rutile GeO2, (001)-plane biaxial strain: +0.75% | PBE (remark: without LO-TO splitting) | maximum zone-center phonon frequency (no LO-TO splitting) 774 cm⁻¹; vs measured: unstrained GeO2 (rutile-type, P42/mnm): highest zone-centre phonon = 873 cm⁻¹ (300 K, micro-Raman spectroscopy)
C4 Cr3 Nb1 Ta4 in Pm | MACE-MPA-0 (machine-learned potential) (remark: without LO-TO splitting) | maximum zone-center phonon frequency (no LO-TO splitting) 638 cm⁻¹
Mg4 Nb1 O8 Y1 in I-4 | SevenNet-l3i5 (machine-learned potential) (remark: without LO-TO splitting) | maximum zone-center phonon frequency (no LO-TO splitting) 798 cm⁻¹
Nb1 P2 Ta1 in P-6m2 | PBEsol (remark: without LO-TO splitting) | maximum zone-center phonon frequency (no LO-TO splitting) 405 cm⁻¹
Ag2HOI in Pnma | SevenNet-l3i5 (machine-learned potential) (remark: without LO-TO splitting) | maximum zone-center phonon frequency (no LO-TO splitting) 3632 cm⁻¹
Cl3 La1 in P63/m, constrained to the LaBr3 lattice | PBE (remark: without LO-TO splitting) | maximum zone-center phonon frequency (no LO-TO splitting) 210 cm⁻¹
1T-Li2MnO2, +1% uniaxial strain parallel to [0001] | rigid-ion Morse (force field) (remark: without LO-TO splitting) | maximum zone-center phonon frequency (no LO-TO splitting) 628 cm⁻¹
Hg1 Mg1 S2 in R3m | vdW-DF-cx (remark: without LO-TO splitting) | maximum zone-center phonon frequency (no LO-TO splitting) 338 cm⁻¹
B2 N1 P1 in R3m, (0001)-plane biaxial strain: -2.4% | PET-OMAD-S (machine-learned potential) (remark: without LO-TO splitting) | maximum zone-center phonon frequency (no LO-TO splitting) 998 cm⁻¹
Co5 Fe7 Ni2 in P2/m | EAM (force field) (remark: without LO-TO splitting) | maximum zone-center phonon frequency (no LO-TO splitting) 306 cm⁻¹
Ba1 Ca1 O6 Ti2 in I-42m | MACE-MPA-0 (machine-learned potential) (remark: without LO-TO splitting) | maximum zone-center phonon frequency (no LO-TO splitting) 760 cm⁻¹
Co5Ag6Cu in P3m1 | EAM (force field) (remark: without LO-TO splitting) | maximum zone-center phonon frequency (no LO-TO splitting) 275 cm⁻¹
WMoS3Se in P3m1, +2% biaxial strain in the (0001) plane | r2SCAN+D3(BJ)-ATM (remark: without LO-TO splitting) | maximum zone-center phonon frequency (no LO-TO splitting) 440 cm⁻¹
Sn in Cmcm | PET-OMAD-S (machine-learned potential) (remark: without LO-TO splitting) | maximum zone-center phonon frequency (no LO-TO splitting) 192 cm⁻¹; vs measured: Sn (β-Sn, I41/amd): highest zone-centre phonon = 132.5 cm⁻¹ (Γ5 mode, neutron scattering)
Te2 W1, freestanding sheet | PBE (remark: without LO-TO splitting) | maximum zone-center phonon frequency (no LO-TO splitting) 233 cm⁻¹
Ga1 In1 P1 Sb1 in P3m1, (0001)-plane biaxial strain: +2.4% | MACE-MPA-0+D3(BJ) (machine-learned potential) (remark: without LO-TO splitting) | maximum zone-center phonon frequency (no LO-TO splitting) 320 cm⁻¹
Ge3 Si5 Ta2 W2 in Pm | SevenNet-0 (machine-learned potential) (remark: without LO-TO splitting) | maximum zone-center phonon frequency (no LO-TO splitting) 299 cm⁻¹
Au1 Pd1 Sn2 in P-31m | PBE (remark: without LO-TO splitting) | maximum zone-center phonon frequency (no LO-TO splitting) 180 cm⁻¹
Mg2 O3 Zn1 in P-3m1, -3% uniaxial strain parallel to [0001] | PBEsol (remark: without LO-TO splitting) | maximum zone-center phonon frequency (no LO-TO splitting) 623 cm⁻¹
La2NiSi6 in Amm2 | PET-OMat-S (machine-learned potential) (remark: without LO-TO splitting) | maximum zone-center phonon frequency (no LO-TO splitting) 443 cm⁻¹
O6 Pb2 Ti1 Zr1 in P4/mmm | SevenNet-0 (machine-learned potential) (remark: without LO-TO splitting) | maximum zone-center phonon frequency (no LO-TO splitting) 713 cm⁻¹
AlB2-type ZrB2 | PET-MAD-S 1.6 (machine-learned potential) (remark: without LO-TO splitting) | maximum zone-center phonon frequency (no LO-TO splitting) 676 cm⁻¹
Cd1 Se4 Zn3 in Cm, external pressure of 12 GPa | PBE (remark: without LO-TO splitting) | maximum zone-center phonon frequency (no LO-TO splitting) 266 cm⁻¹
Bi1 Ca1 Na3 Se4 in P-43m | PBEsol (remark: without LO-TO splitting) | maximum zone-center phonon frequency (no LO-TO splitting) 255 cm⁻¹